SevenNet-l3i5 (machine-learned potential) predicts that Ag2GaAlO4 in P-3m1 has an enthalpy of formation of -1.59 eV per atom. rev-vdW-DF2 predicts that Mo$_4$S$_6$SeTe in P3m1 (remark: doubtful: it includes the strain energy of another functional's geometry) has an enthalpy of formation of -0.85 eV per atom. PBEsol predicts that InNaTe$_2$ in I4/mcm has an enthalpy of formation of -0.56 eV per atom. PET-OMAD-S (machine-learned potential) predicts that As$_2$B$_3$Ga$_3$Sb$_4$ in Cm has an enthalpy of formation of 0.15 eV per atom. PBEsol gives Co$_2$RuSi$_6$ in P-3m1 an enthalpy of formation of -0.49 eV per atom. r²SCAN predicts that ordered NiGa$_{0.4}$Al$_{0.6}$ in P4/mmm (remark: doubtful: it includes the strain energy of another functional's geometry) has an enthalpy of formation of -0.56 eV per atom. MACE-MPA-0 (machine-learned potential) predicts that As$_2$Ga$_2$Mg in R-3m has an enthalpy of formation of -0.33 eV per atom. LDA predicts that AlGaO$_6$Sc$_2$ in R3 (remark: doubtful: it includes the strain energy of another functional's geometry) has an enthalpy of formation of -3.31 eV per atom. PET-OMat-S (machine-learned potential) gives Mo$_3$S$_8$Ta in P-6m2 (remark: doubtful: it includes the strain energy of another functional's geometry) an enthalpy of formation of -0.91 eV per atom. PBEsol predicts that fluorite-type MgF2 in Fm-3m has an enthalpy of formation of -3.39 eV per atom. When MgF2 (P42/mnm) is measured, the formation enthalpy is -264.9 kcal/mol, or -3.829 eV/atom (298 K). PBEsol gives PtSi in P63mc (remark: doubtful: it includes the strain energy of another functional's geometry) an enthalpy of formation of -0.33 eV per atom. As measured, PtSi (Pnma) has a formation enthalpy of -120 kJ/mol, or -0.62 eV/atom (298.15 K). PBE gives ordered Hf$_{0.5}$Ti$_{0.5}$C in Cmmm an enthalpy of formation of -0.06 eV per atom. r²SCAN+rVV10 predicts that GeMoSi in I4mm (remark: doubtful: it includes the strain energy of another functional's geometry) has an enthalpy of formation of -0.28 eV per atom. PBE gives NiSi in P63/mmc (started as wurtzite) (remark: doubtful: it includes the strain energy of another functional's geometry) an enthalpy of formation of -0.01 eV per atom. When NiSi (Pnma) is measured, the formation enthalpy is -89.6 kJ/mol (298 K). LDA predicts that ZrSiO4 in F-43m has an enthalpy of formation of -3.18 eV per atom. Measurements on ZrSiO4 (phase not stated) find a formation enthalpy of -2036 kJ/mol, or -3.517 eV/atom (298 K). SCAN gives ScAlN2 in R-3m (remark: doubtful: it includes the strain energy of another functional's geometry) an enthalpy of formation of -1.74 eV per atom.